Computed values

crystal; symmetry; case; experiment; functional; remark; result
RuMg2Y3; Cmmm; -; -; r2SCAN; -; bulk modulus 56 GPa
1T-MoS2; -; -; MoS2 (hexagonal, P63/mmc): density 5060 kg/m³ (298 K); r2SCAN+D4; -; "density 4.93 g/cm³; energy above competing phases 294 meV/atom; states at Fermi level 0.36 per eV per atom"
Hf6CoAl2; P-62m; (11-21) surface, no spin; -; r2SCAN; -; surface energy 2.01 J/m²
β-CrSr2O4 (1 0 0) surface; -; on: cation; -; r2SCAN+U; with the H2O split; "adsorption energy of H2O on a metal or metalloid ion -1.45 eV; adsorption energy of H2O on a metal or metalloid ion less that of NH3 -0.51 eV"
Ni2B; I4/mcm; -; -; RPA on RPBE's orbitals, for r2SCAN's lowest face; -; surface energy by the RPA 2.52 J/m²
orthorhombic CdCu2GeSe4; -; -; band gap 1.2 eV (orthorhombic); HSE06; -; calculated least direct gap 0.98 eV
BeZnSi2N4; I-4; -; -; derived from HSE06, and from the study of doping limits (r2SCAN, against HSE06's band edges); -; span between the two doping limits 2.21 eV
NiAs-type SnPt; -; -; density 13.18 g/cm³ (niggliite, nickeline group); r2SCAN+rVV10; -; "density 12.99 g/cm³; cohesive energy 5.41 eV/atom; states at Fermi level 0.337 per eV per atom"
Pb2RuHf6 (10-10) surface; P-62m; -; -; r2SCAN; -; surface energy 1.41 J/m²
PdY2Ge; P21/m; -; -; r2SCAN; -; "density 6.44 g/cm³; energy above competing phases 6 meV/atom; cohesive energy 5.04 eV/atom; states at Fermi level 0.16 per eV per atom"
Co9Si4B2; I-42m; interstitial H atom (H(i)); -; r2SCAN; -; "binding energy of one added H atom -0.24 eV; volume that one added H atom takes up 2.3 Å³; change of the cell's net moment with one H atom added 0.08 μB; net moment lost on adding one H atom -0.08 μB"
Bi3Ba5O11; Amm2; -; -; r2SCAN; -; calculated band gap 0.00 eV
NiAs-type CuSn; P63/mmc; -; volume 19.33 Å³/atom (diffraction); r2SCAN; -; volume 18.6 Å³ per atom
ZnEu2Na; P4/mmm; -; -; r2SCAN+rVV10; -; formation energy -0.11 eV per atom
L12 Ni3Pt; Pm-3m; (211) surface; -; r2SCAN; -; surface energy 2.22 J/m²
K2HgTe2; Ibam; -; -; r2SCAN+rVV10; -; volume 37.6 Å³ per atom
ReP3; Pnma; -; -; r2SCAN; -; electronic permittivity by r2SCAN 21.68
AlIr2Sc; Fm-3m; -; -; r2SCAN; -; magnetic moment 0.00 μB per atom
Ag2HfP2O8; P-3; -; -; r2SCANh; -; formation energy -2.29 eV per atom
In2Mg2S5; P-3m1; -; -; rev-vdW-DF2; -; formation energy -1.01 eV per atom
SrGd2O4; Pnma; interstitial Co; -; r2SCAN; -; "binding energy of one added Co atom -4.09 eV; volume that one added Co atom takes up 21.1 Å³; change of the cell's net moment with one Co atom added 1 μB"
KNa5P2; Immm; -; -; HSE06; -; calculated least direct gap 0.49 eV
FeGe53; F-43m; -; -; r2SCAN; -; volume 22.8 Å³ per atom
Cu3YTe3; R-3; -; -; HSE06 with spin-orbit coupling where it matters, at 300 K; -; density-of-states mass of the holes in HSE06 0.28 mₑ